zinc blende HgSe (F-43m) by PBE => volume 30.7 Å^3/atom [expt.: volume = 27.98 Å³/atom (diffraction)]
SbAs (R3m) by r2SCAN => electronic density of states near the Fermi level (within about 0.2 eV) 0.073 states/eV per atom
Ge2Si3 (C2/m), (001) surface, 5.3 Å film, hydrogen-capped by AM05 => conduction band minimum below the vacuum level 2.86 eV
rutile GeO2, N substitutional on O, site fraction 1/16 by r2SCAN+rVV10 (remark: doubtful: it includes the strain energy of another functional's geometry) => ΔE_sub 4.31 eV
(001) NiCoFe2 surface (Cmcm), slab thickness = 8.2 Å by PBEsol => total magnetic moment per atom 2.01 μ_B/atom
Pb5Sn2GeTe2Se6 (Cm) by rVV10 => mean Ge–neighbor distance (3 nearest neighbors) 2.697 Å, mean Pb–neighbor distance (3 nearest neighbors) 3.023 Å
(100) AlGaInSb3 surface (Imm2), slab thickness = 4.4 Å by PBEsol => VBM depth below vacuum 4.85 eV
VW2N3 (P-6m2) by PBEsol => electronic density of states near the Fermi level (within about 0.4 eV) 0.469 states/eV per atom